Crystal; Symmetry; Method; Result; measured
Mg2Mn2CrO8; C2/m, #12; r2SCAN+U; calculated smallest direct band-gap energy E_g,dir 0.96 eV; -
ThRh3B; Pm-3m; r²SCAN; "crystal density 11.91 g/cm3; cohesive energy (E_coh) 6.62 eV/atom; N(E_F) 0.08 per eV per atom"; -
Rb2KCu3P2; R-3m, #166; r²SCAN; magnetic moment 0.0 μB/atom; -
Ti2VIr; Fm-3m, #225; PBE; magnetic moment 0.4 μB/atom; -
Ba3MnTc2O9; R-3m; r2SCAN+U; magnetic moment 0.0 μB/atom; -
delafossite silver chromium dioxide; R-3m, #166; r2SCAN+U+rVV10; V/N 12 Å^3/atom; volume 11.90 Å³/atom (diffraction)
TiO(IO3)2; Cmc21; r2SCAN+rVV10; V/N 15 Å^3/atom; -
CuBS2; Pna2_1, #33; HSEsol; "calculated smallest direct band-gap energy E_g,dir 3.41 eV; crystal density 4.15 g/cm3; decomposition energy (negative if stable) -82 meV per atom"; CuBS2 (I-42d): optical gap 3.61 eV (at an unstated temperature, by diffuse reflectance, on a powder)